monoclinic HfSnS3Se in Pm, monoclinic / SevenNet-0+D3(BJ) (machine-learned potential) / bulk modulus B_0: 36 GPa
orthorhombic BiAlO3 in Pcca, orthorhombic / DFT (PBEsol) / bulk modulus B_0: 96 GPa
orthorhombic Pt2SiSn in Fdd2, orthorhombic / MACE-MPA-0 (machine-learned potential) (remark: doubtful: it relaxed to a cell whose proportions differ from the given one's by over 8%) / bulk modulus B_0: 134 GPa
trigonal TaRu2P2 in P-3m1, trigonal / SevenNet-l3i5 (machine-learned potential) / bulk modulus B_0: 220 GPa
monoclinic Hf7Ga2O6 in C2/m, monoclinic / PET-OMat-S (machine-learned potential) / bulk modulus B_0: 162 GPa
monoclinic Y4CoCuPd in P2/m, monoclinic / DFT (PBEsol) / bulk modulus B_0: 72 GPa
tetragonal MoFe2Ni5 in I4/mmm, tetragonal / DFT (PBEsol) (remark: doubtful) / bulk modulus B_0: 229 GPa
B1 neptunium monosulfide / DFT (PBEsol) / bulk modulus B_0: 114 GPa
hexagonal AuPb in P63/mmc, hexagonal / r2SCAN meta-GGA / bulk modulus B_0: 68 GPa
tetragonal Co4NiAl5 in P4/mmm, tetragonal / PET-OMat-S (machine-learned potential) / bulk modulus B_0: 171 GPa
Pt2Pd3Ni3 in Pmmm, on the lattice of Fe2Pd3Ni3 / DFT (PBEsol) / bulk modulus B_0: 316 GPa
Ag2Cu5 in R-3m / EAM (force field) / bulk modulus B_0: 144 GPa
tetragonal Ta3MoO8 in I4/mmm, tetragonal / SevenNet-l3i5 (machine-learned potential) (remark: doubtful: the cell's symmetry or starting geometry may have kept it from a lower structure) / bulk modulus B_0: 277 GPa
Al4SiC4 in P63mc / DFT (PBEsol) / bulk modulus B_0: 175 GPa; vs observed: bulk modulus 182 GPa (powder, 295 K, energy-dispersive synchrotron X-ray diffraction to 6 GPa)
LaAg2Sn2 in I4/mmm / PET-OMat-S (machine-learned potential) / bulk modulus B_0: 64 GPa
tetragonal Ga4P3Bi in I-42m, tetragonal / PET-OMAD-S (machine-learned potential) / bulk modulus B_0: 67 GPa
LiAg3 in Pm-3m / DFT (PBEsol) / bulk modulus B_0: 86 GPa
trigonal SnGe3C2 in P3m1, trigonal / PET-OMat-S (machine-learned potential) / bulk modulus B_0: 88 GPa
trigonal Ga2Al4AsP5 in P3m1, trigonal / r2SCAN meta-GGA / bulk modulus B_0: 87 GPa
tetragonal MgCd4S4Te in I-4m2, tetragonal / MACE-MPA-0 (machine-learned potential) / bulk modulus B_0: 48 GPa
NaScTe2 in P63/mmc / SevenNet-0 (machine-learned potential) / bulk modulus B_0: 31 GPa
tetragonal YPd2Sn2 in P4/nmm, tetragonal / r2SCAN meta-GGA / bulk modulus B_0: 99 GPa
triclinic ZrTa3Pt2Ge4 in P-1, triclinic / PET-OMAD-S (machine-learned potential) / bulk modulus B_0: 171 GPa
hexagonal MoRu3Co2 in P-6m2, hexagonal / MACE-MPA-0 (machine-learned potential) / bulk modulus B_0: 268 GPa
orthorhombic Mn5Pd in Amm2, orthorhombic / SevenNet-0 (machine-learned potential) / bulk modulus B_0: 255 GPa
HfSnS2Te2 in Imma / PET-MAD-S 1.6 (machine-learned potential) / bulk modulus B_0: 35 GPa
cubic Hf3Pd in Pm-3n, cubic / PET-OMat-S (machine-learned potential) / bulk modulus B_0: 119 GPa
tetragonal ScVFe2C in P4/mmm, tetragonal / PET-OMat-S (machine-learned potential) / bulk modulus B_0: 147 GPa
trigonal Hf3PtS7Se in P3m1, trigonal / MACE-MPA-0+D3(BJ) (machine-learned potential) / bulk modulus B_0: 41 GPa
tetragonal Rh3Mg2In in P4/mmm, tetragonal, on the lattice of Rh3Zn2In / DFT (PBEsol) / bulk modulus B_0: 195 GPa
orthorhombic Co4PdNi in Amm2, orthorhombic / EAM (force field) / bulk modulus B_0: 175 GPa
cubic Ag3BiSe4 in P-43m, cubic / SG4 / bulk modulus B_0: 54 GPa